## Cd2Mg6Hg2S8TeSe (Pm, no. 6)
DFT-PBEsol results
calculated band gap: 0.48 eV

## Ga3Al5As8 (P3m1, no. 156), Sn_Ga defect (site 2 of 3), substitution level 1/9
MS2 results
remark: doubtful
M_tot per cell: 0.344 Bohr magnetons
maximum site-projected spin moment: 0.045 Bohr magnetons

## TiMo2 (Fmmm, no. 69), (010) face, 6.9 Å slab
DFT-PBE results
work function: 4.65 eV

## SnGeSe2 (P4/mmm, no. 123)
r2SCAN+rVV10 results
calculated band gap: 0.00 eV

## InAlAsSb (R3m, no. 160), (11-20) face, 4.4 Å slab
DFT-PBE results
ionisation energy: 5.16 eV

## Ba2PbTi3O9 (P3m1, no. 156)
MACE-MPA-0 (machine-learned potential) results
average volume per atom: 13.3 Å³ per atom

## Ga2AlSb3 (P3m1, no. 156), (11-20) face, 8.8 Å slab
SCAN results
remark: doubtful: it includes the strain energy of another functional's geometry
surface energy σ: 0.60 J m⁻²

## TaMoSe4 (P-3m1, no. 164), I_Se defect (site 2 of 4), substitution level 1/24
PBE+D3(BJ) results
density of electronic states g(E) within roughly 0.4 eV on either side of the Fermi level: 0.324 states/eV per atom

## Bi4SeS4Te (Cm, no. 8)
DFT (LDA) results
calculated band gap: 0.31 eV

## MoReS2Se2 (Cm, no. 8), sheet, 2L
PBE+D3(BJ) results
cleavage energy E_cl: 0.63 J m⁻²

## ZrSnO4 (I41/a, no. 88)
DFT-r2SCAN results
heat of formation: -2.73 eV/atom

## InGaAl2Se6 (R3, no. 146), neutral v_Se defect (site 1 of 2), 30 atoms per supercell
HSE06@PBE results
calculated maximum gap around the Fermi energy: 1.243 eV
calculated highest occupied to lowest unoccupied eigenvalue gap: 1.243 eV

## titanium dioxide (Pnma, no. 62)
TPSS results
calculated minimum direct band gap: 3.452 eV
experiment: TiO2 (anatase, I41/amd): smallest direct gap 3.98 eV (experiment quoted from earlier work)

## cubic CsO4Cl, (001) face, 4.0 Å slab
DFT-r2SCAN results
EA: 0.83 eV

## silicon-II, (001) face, 22.4 Å slab
DFT-r2SCAN results
work function: 4.43 eV
experiment: Si (Fd-3m): work function 4.85 eV (single crystal, (001) face, 2x1 reconstructed clean surface)

## MnFeCoNi5 (P4/mmm), neutral Co vacancy, 32-atom cell, from the pure elements
DFT-PBEsol results
formation energy: 1.96 eV